| compound | symmetry | system | functional | result | observed |
|---|---|---|---|---|---|
| tetragonal Cd4 Mg1 S1 Te4 | I-4m2 | - | r²SCAN | lowest q = 0 optical phonon frequency ν_opt (minus sign if imaginary) 30.68 cm^-1 | - |
| PbGe2Cl6 | C2/m | -2% uniaxial strain along [100] | r2SCAN+rVV10 | volume 31.1 Å³/atom | - |
| orthorhombic Al1 Ga1 O2 Sc6 | Fmmm | -1.5% uniaxial deformation along [010], cell otherwise fixed | r2SCAN-L | density of electronic states g(E) within roughly 0.2 eV on either side of the Fermi level 0.548 states/eV per atom | - |
| rhombohedral Cr2 Hf1 N5 Ti2 | R3m | -3.6% biaxial strain in (10-10), no Poisson relaxation | HSE06 | total magnetic moment per atom 0.45 Bohr magnetons per atom | - |
| tetragonal Pb5 S2 Se1 Te2 | I4mm | - | HSEsol | calculated direct band gap 0.903 eV | - |
| trigonal Al1 Ga7 Se6 Te2 | P3m1 | uniaxial strain ∥ [1-100]: +1% | AK13 | average electron effective mass 0.60 m₀ | - |
| tetragonal Ga2 In4 La1 Pt1 | P4/mmm | +1.5% (001) biaxial strain | PET-OMat-S (machine-learned potential) | volume 23.8 Å³/atom | - |
| rhombohedral La2 Ni1 O12 Sr2 W2 | R-3m | at a pressure of 10 GPa | r²SCAN | total magnetic moment per atom 0.11 Bohr magnetons per atom | La2 Ni1 O12 Sr2 W2 (R-3) at ambient pressure: saturation moment per atom = 0.1016 μB (powder, 2 K, SQUID saturation magnetization) |